Simulation summary

When ordered Sr0.5Ca0.5Co2C2 (I422, No. 97) is calculated with PBEsol, the average volume per atom is 14.8 Å3/atom.

We ran LDA on ZnBa3As2O (P4/mmm, No. 123) (at 0.5 GPa) and found that its average volume per atom is 30.8 Å3/atom.

When unstrained CuAl2 (I4/mcm) is measured, the volume is 14.96 Å³/atom (diffraction). When θ-CuAl2 (I4/mcm, No. 140) (-2.25% uniaxial strain along [100]) is calculated with r2SCAN, the average volume per atom is 14.3 Å3/atom.

We ran HSE06 on YZn4Ga2 (Cmmm) (at 5 GPa) and found that its average volume per atom is 16.5 Å3/atom.

When CH4N2Se (P21212, No. 18) is calculated with r2SCAN+D3(BJ), the average volume per atom is 11.7 Å3/atom.

We ran r2SCAN on Sb4N6O (Pnnm, No. 58) and found that its average volume per atom is 21.4 Å3/atom.

When Ca4ZnO5 (I4) (+1.5% biaxial strain in the (001) plane) is calculated with MACE-MPA-0 (machine-learned potential), the average volume per atom is 13.6 Å3/atom.

When Ag2CdSiSe2Te2 (Cm) is calculated with PET-OMat-S (machine-learned potential), the average volume per atom is 29.3 Å3/atom.